Computed values

| Compound | Symmetry | Case | experimental value | Theory | Remark | Result |
|---|---|---|---|---|---|---|
| TaV<sub>2</sub> (11-20) surface | No. 194 | - | - | r2SCAN+rVV10 | - | work function 3.75 eV |
| BiAl2S4 | P4/nnc | - | - | r2SCAN | - | volume 24.8 Å³ per atom |
| yttrium sesquibromide (Y<sub>2</sub>Br<sub>3</sub>) | No. 12 | - | - | HSE06 | - | calculated band gap 1.18 eV |
| Ca<sub>9</sub>Ge<sub>3</sub>O<sub>2</sub> | No. 164 | - | - | r2SCAN | - | density 3.15 g/cm³; energy above competing phases 59 meV/atom; cohesive energy 3.92 eV/atom |
| TiRu<sub>3</sub>O<sub>8</sub> | No. 71 | - | - | r2SCAN | - | density 6.28 g/cm³; energy above competing phases 43 meV/atom; cohesive energy 5.54 eV/atom; states at Fermi level 0.21 per eV per atom |
| Ce<sub>2</sub>Mn<sub>2</sub>Co<sub>15</sub> (10-11) surface | No. 166 | - | - | r2SCAN | - | adsorption energy of F by r2SCAN -2.026 eV |
| TlCrTe2 | P-3m1 | (0001) surface | - | r2SCAN | - | surface energy 0.19 J/m² |
| Bi<sub>2</sub>MgTe<sub>4</sub> | No. 166 | - | - | HSE06 | - | calculated band gap 1.01 eV |
| FeTiSbO<sub>6</sub> | No. 102 | - | - | HSE06 | - | magnetic moment 0.00 μB per atom |
| SrRh<sub>4</sub>As<sub>3</sub> | No. 62 | - | - | r2SCAN | - | magnetic moment 0.00 μB per atom |
| Zn<sub>2</sub>GeAs<sub>4</sub> | No. 62 | - | - | HSE06 | - | calculated band gap 0.97 eV |
| RhW<sub>7</sub>S<sub>16</sub> | No. 1 | - | - | HSE06+D3 | - | formation energy -0.75 eV per atom |
| La<sub>5</sub>Sn<sub>2</sub>O<sub>12</sub> | No. 12 | - | - | r2SCAN | - | bulk modulus 133 GPa |
| magnesium orthogermanate (Mg<sub>2</sub>GeO<sub>4</sub>) | No. 74 | (110)-oriented surface | - | r2SCAN | - | surface energy 1.13 J/m² |
| boron oxide-II | - | - | B2O3 (P3121): volume = 9.05 Å³/atom (diffraction) | r2SCAN | - | volume 7.5 Å³ per atom |
| LaMg6Ge2 | P4/mmm | (112) surface | - | RPBE | - | adsorption energy of Cl by RPBE -2.12 eV |
| half-Heusler ScNiSb | No. 216 | - | band gap = 0.38 eV (Arrhenius fit of resistivity) | HSE06 | - | calculated band gap 0.40 eV |
| Cu<sub>2</sub>ZnSiTeSe<sub>3</sub> | No. 8 | - | - | HSE06+D3 | - | magnetic moment 0.00 μB per atom |
| Cd4Te3Se | I-42m | - | - | HSE06 | - | calculated least direct gap 1.43 eV; calculated band gap with spin-orbit coupling 1.17 eV |
| Mg6Ni | P-1 | (-113) surface, no spin | - | r2SCAN | - | surface energy 0.85 J/m² |
| AgInGeSe4 | I-4 | (101) surface | - | r2SCAN+rVV10 | - | surface energy 0.54 J/m² |
| strontium germanate (SrGeO<sub>3</sub>) | No. 14 | - | SrGeO3 (cubic perovskite, Pm-3m): band gap = 2.7 eV | HSE06 | - | calculated band gap 5.17 eV |
| PbSe2 | I4/mcm | - | - | r2SCAN | - | share of the equilibrium shape on {001} 0.0 % |
| Ca<sub>3</sub>Y<sub>2</sub>Si<sub>3</sub>O<sub>12</sub> | No. 62 | - | - | r2SCAN | - | density 3.76 g/cm³; energy above competing phases -2 meV/atom; cohesive energy 6.59 eV/atom |
| Er<sub>4</sub>Zr<sub>3</sub>O<sub>12</sub> | No. 2 | Ta<sub>Zr</sub> | - | the study of a defect in HSE06 (with r2SCAN's lattice and size correction) | 4f levels left out | defect's donor level by HSE06, below the conduction-band bottom 1.06 eV; defect's acceptor level by HSE06, above the valence-band top 5.32 eV; defect's deepest level by HSE06, from the nearer band edge 1.06 eV |
| Ta<sub>2</sub>V<sub>3</sub>Si | No. 194 | - | - | r2SCAN | - | density 10.32 g/cm³; energy above competing phases 36 meV/atom; cohesive energy 6.14 eV/atom; states at Fermi level 0.90 per eV per atom |
| BeGeAs<sub>2</sub> | No. 122 | - | - | the study of doping limits (r2SCAN, against HSE06's band edges) | - | n-type doping limit below the conduction-band bottom 0.12 eV; p-type doping limit above the valence-band top -0.46 eV |
| germanium disulfide (GeS<sub>2</sub>) | No. 186 | - | - | vdW-DF-cx | - | exfoliation energy 19.5 meV/Å² |
| dihafnium nitride (Hf<sub>2</sub>N) | No. 136 | (101)-oriented surface | - | r2SCAN | - | surface energy 2.56 J/m² |
| CuVO(SeO<sub>3</sub>)<sub>2</sub> | No. 14 | - | - | r2SCAN+U+rVV10 | - | largest atomic moment 0.72 μB; magnetisation 0.00 T; lead of parallel spins over the best other order -9 meV per magnetic atom |
| CaCu<sub>2</sub>Al<sub>3</sub> | No. 191 | - | - | r2SCAN, from the Fermi surface | - | mean plasma frequency 5.51 eV |
| FeNiPt<sub>6</sub> | No. 123 | - | - | r2SCAN | - | volume 14.5 Å³ per atom |